Simulation summary

With r²SCAN, we obtain for FrReF6 [R-3m] a magnetic moment of 0.2 μB/atom.
Calculations on rhombohedral YSc2N [R-3m] with r²SCAN yield a magnetic moment of 0.0 μB/atom.
Calculations on tetragonal Fe3ZnAl4 [P4/mmm] with r²SCAN yield a magnetic moment of 0.4 μB/atom.
Calculations on orthorhombic Y2CoSe [Cmcm] with r²SCAN yield a magnetic moment of 0.0 μB/atom.
Calculations on cubic Mg2FeO4 [Fd-3m] with r2SCAN+U yield a magnetic moment of 0.6 μB/atom.
Calculations on rhombohedral Na4Mn3CrSe8 [R-3m] with r²SCAN yield a magnetic moment of 0.9 μB/atom.
With r²SCAN, we obtain for tetragonal BaCu2GaS4 [I-42m] a magnetic moment of 0.0 μB/atom.
Calculations on MnCoGe [Ima2] with r²SCAN yield a magnetic moment of 1.5 μB/atom. Experimentally, MnCoGe (Pnma) has a saturation moment per atom of 1.29 μB (polycrystal, 2 K, magnetometry to 7 T).
Calculations on rhombohedral RbCo2SbBr8 [R-3] with r2SCAN+U+rVV10 yield a magnetic moment of 0.0 μB/atom.
Calculations on La3FeInS7 [P63] with r²SCAN yield a magnetic moment of 0.0 μB/atom.
Calculations on CaTiRuO6 [P-3] with r²SCAN yield a magnetic moment of 0.2 μB/atom.
Calculations on rhombohedral MnSiTe3 [R-3] with r2SCAN+rVV10 yield a magnetic moment of 0.8 μB/atom.
With r2SCAN+U, we obtain for NaCdNpBr6 [P-31c] a magnetic moment of 0.4 μB/atom.
Calculations on orthorhombic Eu4Ge3Si [Pmm2] with r²SCAN yield a magnetic moment of 3.6 μB/atom.
Calculations on LiMn3Al2O6(OH)6 [C2/m] with r2SCAN+U+rVV10 yield a magnetic moment of 0.0 μB/atom.
With r²SCAN, we obtain for MgMnPd14 [P4/mmm] a magnetic moment of 0.5 μB/atom.
Calculations on orthorhombic RaFeO2Br [Cmcm] with r2SCAN+U yield a magnetic moment of 0.0 μB/atom.
Calculations on triclinic Li4MnO4 [P-1] with r2SCAN+U yield a magnetic moment of 0.3 μB/atom.
With r2SCAN+U, we obtain for monoclinic Cu3RuF8 [P2_1] a magnetic moment of 0.2 μB/atom.
Calculations on monoclinic Hf2Mn [C2/m] with r²SCAN yield a magnetic moment of 0.0 μB/atom.
With r2SCAN+rVV10, we obtain for C4H9FeN2O2S [C2/m] a magnetic moment of 0.0 μB/atom.
With r2SCAN+U, we obtain for monoclinic (NH4)2NaVF6 [C2/m] a magnetic moment of 0.1 μB/atom.
Calculations on monoclinic K2Ni2Mo3O12 [P2_1/c] with r2SCAN+U yield a magnetic moment of 0.0 μB/atom.
With r²SCAN, we obtain for ScCo4Al3 [P4/mmm] a magnetic moment of 0.0 μB/atom.
Calculations on L12 CrNi3 [Pm-3m] with r²SCAN yield a magnetic moment of 0.6 μB/atom.
With r²SCAN, we obtain for trigonal Cs2ReF6 [P-3m1] a magnetic moment of 0.0 μB/atom.
With r2SCAN+rVV10, we obtain for rhombohedral MnPt3Se8 [R-3m] a magnetic moment of 0.0 μB/atom.
With r²SCAN, we obtain for monoclinic FeNiPt3 [C2/c] a magnetic moment of 1.1 μB/atom.
Calculations on Ag3ZnF8 [Cm] with r²SCAN yield a magnetic moment of 0.0 μB/atom.
With r²SCAN, we obtain for tetragonal Sr4CaMn2O6S2 [P-4m2] a magnetic moment of 0.5 μB/atom.
With r²SCAN, we obtain for Ti3Co2In3 [P-62m] a magnetic moment of 0.0 μB/atom.
Calculations on MgMnAu2O6 [C2/c] with r2SCAN+U yield a magnetic moment of 0.0 μB/atom.